DFT results

crystal  space group  observed  functional  remark  ε$_s$
NaLiN2O6  R-3  -  PBEsol  -  6.2
CuAgAl$_2$S$_4$  I$\bar{4}$  -  PBE  -  8.6
BaPbTi$_2$O$_6$  I4mm  -  PBE  -  37.3
Li$_2$AgNbS$_4$  P$\bar{4}$2m  -  PBEsol  -  4.5
Mg$_2$STe  Pmn2$_1$  -  PBEsol  -  8.1
Na$_3$LiH$_8$N$_4$  C2  -  PBEsol  -  6.5
CsKB$_6$H$_6$  F$\bar{4}$3m  -  PBEsol  -  6.4
RuAsP  Pmn21  -  PBEsol  doubtful  34.2
CrMoO6  Pm  -  PBE+D3(BJ)  -  6.9
MgZnGeO$_4$  Imma  -  PBE  -  11.1
magnesium metasilicate  C2/m  MgSiO3 (phase not stated): static permittivity = 6 (ceramic, at 1 MHz)  PBEsol  -  12.5
sulvanite-type copper tantalum sulfide  P$\bar{4}$3m  -  r²SCAN  -  6.1
zinc-blende ZnSe  F$\bar{4}$3m  static permittivity = 9.1 (unclamped)  LDA  doubtful  10.1
potassium azide  C2/m  KN3 (I4/mcm): static permittivity = 6.9  PBEsol  -  4.5
zinc-blende ScN  F-43m  ScN (Fm-3m): static permittivity = 29.5 (film, spectroscopic ellipsometry)  PBEsol  -  13.2
Li2BiSbO6  R3  -  PBE  -  13.0